Simulation summary

- L1₂-ordered Pt3Ag, +1% uniaxial strain along [110]: EAM (force field) elastic strain energy 0.850 meV/atom, tension-positive uniaxial stress 1.763 GPa
- ScTiN (P-6m2), on the lattice of ScZrN: LDA (VWN) (remark: doubtful: the average over energy may be far from the value at the Fermi level itself, and can even change the other way) DOS within ~0.2 eV of EF 0.682 states/eV per atom
- Y2Ag (I4/mcm): r²SCAN DOS within ~0.2 eV of EF 1.728 states/eV per atom, Drude plasma energy ħω_p averaged over directions 2.683 eV, ab-plane unscreened plasma frequency 2.459 eV, bare c-axis plasma frequency ωp,c 3.082 eV, directionally averaged resistivity–mean free path product 13.49 10⁻¹⁶ Ω m², ab-plane ρ × λ 15.79 10⁻¹⁶ Ω m²
- IrGe2 (I4/mcm): HISS+SOC computed Eg 0.00 eV
- ScCuRhSi2 (I-4m2): GGA-PBEsol cell volume per atom 14.7 Å³/atom
- gamma-InSe, -1% uniaxial strain along [1-100]: evGW@r²SCAN computed minimum direct energy gap 1.624 eV [lab value: unstrained InSe (rhombohedral, R3m): smallest direct gap = 1.35 eV]
- Zn2SnTe4 (I-4): SevenNet-l3i5+D3(BJ) (machine-learned potential) cell volume per atom 30.9 Å³/atom
- CaBi2SnO6 (R3): r²SCAN lowest zone-centre optic mode frequency (negative when imaginary) 73.66 1/cm, average high-frequency dielectric constant 5.036, long-wavelength index of refraction (isotropic average) 2.244, birefringence n∥ − n⊥ relative to the optic axis -0.060
- FrCs3Br4Cl4 (Amm2): PET-MAD-S 1.6 (machine-learned potential) isotropic shear modulus μ (Hill approximation) 7.99 GPa, Hill Young's modulus EH 19.64 GPa, ω_max(Γ) of the simulation cell 251.9 1/cm, energy of mixing ΔE_mix (reference states: FrBrCl and CsBrCl, both in space group C2/m) -13.07 meV/atom, νH 0.229, polycrystalline longitudinal sound velocity 2.511 km s⁻¹
- IrCo2Ga3 (P4/mmm): HSE03 (remark: doubtful) cell volume per atom 12.8 Å³/atom
- V2MoCr (F-43m): MS1 DOS within ~0.2 eV of EF 0.904 states/eV per atom, average Fermi velocity 4.779 10⁵ m/s
- RuCo2Ag (P3m1), at 3 GPa: GGA-PBEsol lowest zone-centre optic mode frequency (negative when imaginary) 71.05 1/cm
- LiAg4Br5 (I4/m): HSE computed Eg 2.32 eV
- L12 CrPd3, -1% uniaxial strain along [001]: MS0 cell volume per atom 14.3 Å³/atom
- SrMg2Pd (R3m): v2-sregTM DOS within ~0.2 eV of EF 0.602 states/eV per atom, average Fermi velocity 5.835 10⁵ m/s
- InGaS3 (Cmc21): r²SCAN+D3(BJ) cell volume per atom 22.3 Å³/atom
- NiCuAg3 (Cm): GGA-PBEsol bulk modulus B0 143 GPa
- YLuPSbO8 (I-4m2): GGA-PBEsol cell volume per atom 13.0 Å³/atom
- YAuP (P-6m2): GGA-PBEsol mass density 9.047 g/cm3, ⟨dNN⟩ 2.629 Å, lattice constant a 4.157 Å, c lattice constant 3.886 Å, average distance from the Au site to its 3 nearest neighbors 2.400 Å
- CsLiGa2S4 (I-4): GAM ΔHf -0.80 eV/atom
- NaLiTe (P4/nmm): GGA-PBEsol bulk modulus B0 25 GPa
- Zr3Te5Se (R3): HSE06+D3(BJ) bulk modulus B0 37 GPa
- NiYScSiO6 (R3): r²SCAN total magnetic moment per atom 0.20 μB/atom
- Cu2SnS3 (Imm2): HSE cell volume per atom 20.4 Å³/atom [lab value: Cu2SnS3 (Cc): volume = 20.11 Å³/atom (diffraction)]
- CaZnSn (P63mc), at 0.5 GPa: r²SCAN cell volume per atom 23.4 Å³/atom [lab value: CaZnSn (P63mc) at ambient pressure: volume = 23.86 Å³/atom (diffraction)]
- HgCdSSe (P63mc), on the lattice of HgZnSSe: HSE computed minimum direct energy gap 0.923 eV
- Hf2GaAl (Fm-3m): MS-B86bl cell volume per atom 18.6 Å³/atom
- ZrAuIn (P63/mmc): rSCAN (remark: doubtful: it includes the strain energy of another functional's geometry) ΔHf -0.49 eV/atom
- NaCuAl2O4 (R-3m), 1 + 1 superlattice: GAM average electron effective mass 0.55 m_e
- HfZr2Pd (P4/mmm): SevenNet-0 (machine-learned potential) (remark: without LO-TO splitting) maximum zone-center phonon frequency (no LO-TO splitting) 177 1/cm
- Al2NP (P3m1), +0.8% biaxial strain in the (11-20) plane: GGA-PBEsol computed Eg 0.00 eV
- Y3SiC (Pm-3m): r²SCAN ΔHf -0.63 eV/atom